crystal  symmetry  system  theory  remark  result  lab value
1T-niobium ditelluride  -  -1% uniaxial strain along [1-100]  HSE06+D3(BJ)  -  density of states within about 0.2 eV of the Fermi level 0.498 states/eV per atom; mean Fermi velocity 5.879 10⁵ m/s; energy relative to the unstrained cell 0.717 meV/atom; uniaxial stress, positive in tension -1.038 GPa  -
W2Nb  Cmcm, no. 63  -2.4% biaxial strain in the (100) plane  PET-OMAD-S (machine-learned potential)  without LO-TO splitting  highest zone-center phonon frequency 265 cm⁻¹  -
PbMgSSe  C2/m, no. 12  -  r2SCAN  -  lowest optical phonon at the zone centre (negative if imaginary) 47.33 cm⁻¹; mean lattice thermal conductivity at 300 K 1.174 W/(m K); mean lattice thermal conductivity at 300 K with a single isotope of each element 1.178 W/(m K)  -
InGaS2Se  Cm, no. 8  +2.25% biaxial strain in the (001) plane  DD-RSH-CAM  -  theoretical band gap 1.8 eV  -
TaTi3CN3  P-6m2, no. 187  -  LDA  doubtful: it includes the strain energy of another functional's geometry  formation energy -1.7 eV per atom  -
Ta2Se5  C2/m, no. 12  -  HSE06  -  theoretical band gap 0.0 eV  -
PtS6F2  C2/m, no. 12  on the lattice of NiS6F2  rVV10  -  lowest optical phonon at the zone centre (negative if imaginary) 58.30 cm⁻¹  -
HfZr3CN3  P3m1, no. 156  -  r²SCAN-L  doubtful: it includes the strain energy of another functional's geometry  formation energy -1.6 eV per atom  -
Cd3S2Se  Immm, no. 71  -  HSE06  -  lowest optical phonon at the zone centre (negative if imaginary) 57.71 cm⁻¹  -
MgAgAs-type ScAuSn  -  -  MS2  -  volume 22 Å³ per atom  volume 22.04 Å³/atom (diffraction)
A15 Ta3Sn  -  -  r2SCAN  -  volume 19 Å³ per atom  volume 18.36 Å³/atom (diffraction)
ordered NaZnP0.5As0.5  P-6m2, no. 187  -  vdW-DF3-opt1  -  volume 20 Å³ per atom  -
WMoPt2Al4  Pmmm  -  PBEsol  without LO-TO splitting  highest zone-center phonon frequency 370 cm⁻¹  -
Nb3Ru  Fm-3m, no. 225  -  AM05  -  density of states within about 0.2 eV of the Fermi level 0.547 states/eV per atom; mean Fermi velocity 5.529 10⁵ m/s  -
3R beta-CuCNS  -  -  PET-OMAD-S (machine-learned potential)  -  shear modulus (Hill average) 17.29 GPa; Young's modulus (Hill average) 46.82 GPa; elastic constant C11 59.65 GPa; elastic constant C12 31.27 GPa; elastic constant C13 37.96 GPa; elastic constant C33 224.3 GPa  -
NiF3  Pm-3m  on the lattice of TiF3  r²SCAN+rVV10  doubtful  net magnetic moment 0.3 μB per atom  -